First-principles data

PET-OMat-S (machine-learned potential) predicts that MgLuAu₂Zn₂ (P3̄m1, no. 164) has a formation energy per atom of -0.56 eV per atom. HSE06 gives YHfNO₂ (I2₁2₁2₁, no. 24) a formation energy per atom of -3.01 eV per atom. Experiment gives unstrained TiS3 (P21/m) a volume of 18.12 Å³/atom (293 K, diffraction). r2SCAN+D3(BJ) predicts that TiS₃ (Cmcm, no. 63) ((010) biaxial strain, ε = -1.5%) has a V/N of 18.2 A^3/atom. r²SCAN predicts that CaPtGe (Imm2, no. 44) (P = 3 GPa) has a cell length a of 4.310 Å, a b of 7.207 Å, a cell parameter along the c axis of 7.416 Å, a theoretical density of 8.876 g/cm³, an average nearest-neighbor distance of 2.676 Å and a minimum first-shell coordination distance d_min of Pt of 2.513 Å. HSEsol gives CaHf₂Pt₂ (I4/mmm, no. 139) a softest optical mode frequency at q = 0 (negative if unstable) of 111.5 1/cm. PBEsol predicts that zinc-blende BP (F-43m) (-1.2% biaxial strain in the (111) plane) has a strain energy E_s of 5.426 meV per atom and a mean in-plane stress σ_∥ (positive = tensile) of -5.745 GPa. Experiment gives ScAgO2 (R-3m) at ambient pressure an optical gap of 3.8 eV (powder, diffuse reflectance). HSE06 predicts that ScAgO2 (P63/mmc) (at 8 GPa) has a calculated E_gap of 3.58 eV. MACE-MPA-0 (machine-learned potential) gives PtAgCu₆ (P4/mmm, no. 123) a Voigt–Reuss–Hill shear modulus of 50.14 GPa, an E_Hill of 133.8 GPa, a second-order elastic constant C11 of 169.8 GPa, a second-order elastic constant C12 of 111.9 GPa, a second-order elastic constant C13 of 118.8 GPa and a second-order elastic constant C33 of 171.1 GPa. r²SCAN gives BaMgTe₂ (R3m, no. 160) a V/N of 34.1 A^3/atom. r²SCAN gives SrScCuTe₃ (Cmcm, no. 63) a formation energy per atom of -1.31 eV per atom. PBEsol gives Ti2Cr (Cmcm) (at 8 GPa) a softest optical mode frequency at q = 0 (negative if unstable) of 115.2 1/cm. PBEsol on HSE06 bands+SOC gives ZnSiN₂ (R3̄m, no. 166) (+1% uniaxial deformation along [112̄0]) (remark: doubtful) a spherically averaged electron mobility μ_n (300 K) of 138.4 cm²/Vs, an electron mobility along the stress direction at room temperature of 149.2 cm²/Vs and a mean electron mobility transverse to the applied stress at room temperature of 133.1 cm²/Vs. Measurements on AuI (P42/ncm) find a volume of 32.48 Å³/atom (diffraction). optB86b-vdW predicts that AuI (Cmme, no. 67) has a V/N of 32.1 A^3/atom. vdW-DF-cx predicts that Co3CdN (Pm-3m) (remark: doubtful: it includes the strain energy of another functional's geometry) has a formation energy per atom of -0.12 eV per atom. HISS predicts that Lu₃C (Immm, no. 71) has a DOS within ~0.2 eV of E_F of 0.895 states/eV per atom, an average Fermi velocity of 2.180 10⁵ m/s, a Voigt–Reuss–Hill shear modulus of 46.73 GPa, an E_Hill of 113.1 GPa, a Hill-averaged Poisson ratio of 0.210 and a speed of sound (longitudinal, polycrystalline) of 3.661 km s⁻¹. r²SCAN gives SnHfO3 (R3m) a hole eff. mass (directional harmonic avg.) of 0.968 mₑ and a maximum phonon frequency at Γ (simulation cell) of 798.2 1/cm. MACE-MPA-0 (machine-learned potential) predicts that Cs₃Ta₂BiO₉ (P3̄m1, no. 164) has a bulk modulus B_0 of 53 GPa. r²SCAN gives PtNiCuAl3 (P3m1) (+1.2% uniaxial strain along [1-100]) a DOS within ~0.2 eV of E_F of 0.239 states/eV per atom, a directionally averaged bare plasma frequency of 6.070 eV, a product of resistivity and electron mean free path, averaged over directions of 12.28 10⁻¹⁶ Ω m² and a longitudinal stress in uniaxial tension (+) or compression (−) of 1.411 GPa. HSE06 gives LuSeO3F (P21/m) a theoretical density of 5.499 g/cm³, an average nearest-neighbor distance of 1.842 Å, a cell length a of 4.329 Å, a b of 6.915 Å, a cell parameter along the c axis of 6.500 Å and a cell angle beta (conventional cell) of 94.99 deg. optB88-vdW gives ordered Si₀.₇₅Ge₀.₂₅O₂ (R3̄, no. 148) a V/N of 8.0 A^3/atom. vdW-DF3-opt2 gives MgCdPd₃Si (R3m, no. 160) (-1.6% uniaxial deformation along [11̄00]) a DOS within ~0.2 eV of E_F of 0.216 states/eV per atom, a strain energy E_s of 2.082 meV per atom and a longitudinal stress in uniaxial tension (+) or compression (−) of -2.431 GPa. SevenNet-0 (machine-learned potential) predicts that Sc2InO (R-3m) (remark: doubtful: it relaxed to a cell whose proportions differ from the given one's by over 8%) has a softest optical mode frequency at q = 0 (negative if unstable) of 72.27 1/cm. rev-vdW-DF2+U predicts that ordered Mg₀.₆Zn₀.₄Se₀.₄Te₀.₆ (Imm2, no. 44) (remark: doubtful) has a hole eff. mass (directional harmonic avg.) of 0.374 mₑ. HSE06 predicts that MnN (P6̄2m, no. 189) (remark: doubtful) has a softest optical mode frequency at q = 0 (negative if unstable) of -312.7 1/cm.